Simulation summary

hexagonal Sc₃As₂Bi [P6₃/mmc] was studied in hybrid DFT (HSE06), where its calculated bandgap equals 0.00 eV.
Within DFT (PBEsol), tetragonal chromium monocarbide (CrC) [I4₁/amd] (lattice fixed to that of CrB) (remark: doubtful: a control may not isolate what it is meant to, or may not be quite as described) is found to have a DOS near E_F (about ±0.2 eV) of 0.975 states/eV per atom, a spin polarization near the Fermi level of 5.11 % and a maximum local spin moment of 0.222 μ_B.
monoclinic Pb₃S₂Te [C2/c] was studied in DFT (PBEsol), where its harmonic average of the effective mass of holes over crystal directions equals 0.116 m₀.
monoclinic Mo₃CrV₈ [C2/m] (biaxially strained by +1% in the (100) plane) was studied in PET-MAD-S 1.6 (machine-learned potential), where its atomic volume equals 14.0 Å³/atom.
hexagonal Ga₄MgBa [P6/mmm] was studied in PET-OMAD-S (machine-learned potential), where its atomic volume equals 22.2 Å³/atom.
Within hybrid DFT (HSE06), monoclinic Fe₂Ba₂LiN₃ [C2/c] is found to have a calculated smallest direct gap of 1.950 eV and a maximum local spin moment of 3.187 μ_B.
Within r2SCAN+D4+SOC, monoclinic C₂P₂O₆Te₂ [C2/c] (pressurized to 6 GPa) is found to have a calculated bandgap of 0.00 eV.
Within DFT (PBEsol), hexagonal scandium phosphide (ScP) [P6₃/mmc] is found to have a DOS near E_F (about ±0.2 eV) of 0.176 states/eV per atom, a mean Fermi speed of 5.060 10⁵ m/s, a modulus of rigidity (Hill average) of 65.52 GPa, a Young's modulus E in the Hill approximation of 161.9 GPa, an elastic constant C11 of 162.6 GPa and an elastic constant C12 of 63.78 GPa.
trigonal ordered ReS₀.₄Se₀.₈Te₀.₈ [P3m1] was studied in hybrid DFT (HSE06), where its DOS near E_F (about ±0.4 eV) equals 0.531 states/eV per atom.
trigonal Co₃Hf₂Si₄ [P3̄m1] was studied in AM05, where its formation enthalpy equals -0.47 eV atom⁻¹.
Within PET-MAD-S 1.6 (machine-learned potential), trigonal In₆P₃BiSb₂ [P3m1] is found to have a wavenumber of the lowest-lying optical phonon at the Brillouin zone centre (negative if imaginary) of 23.55 1/cm.
In the lab, unstrained AgCuS (Cmcm) shows a volume of 18.00 Å³/atom (diffraction). orthorhombic silver copper sulfide (AgCuS) [Cmcm] (biaxially strained by -2% in the (001) plane) was studied in SevenNet-0 (machine-learned potential), where its atomic volume equals 18.9 Å³/atom.
tetragonal ordered LaAs₂O₄Br₀.₅Cl₀.₅ [I4/mmm] was studied in MACE-MPA-0 (machine-learned potential) (remark: without LO-TO splitting), where its maximum zone-center phonon frequency (no LO-TO splitting) equals 532 1/cm.
trigonal Sn₂Pb₃MgTe₆ [P3m1] was studied in hybrid DFT (HSE06), where its calculated smallest direct gap equals 0.755 eV.
tetragonal AgHf [P4/nmm] was studied in rSCAN, where its atomic volume equals 19.2 Å³/atom.
Within PBEsol+DMFT, orthorhombic vanadium monoselenide (VSe) [Cmcm] is found to have a largest lasting magnetic moment of any d shell in the paramagnetic regime of 2.786 μ_B and a highest instantaneous on-site magnetic moment of the d electrons of 2.979 μ_B.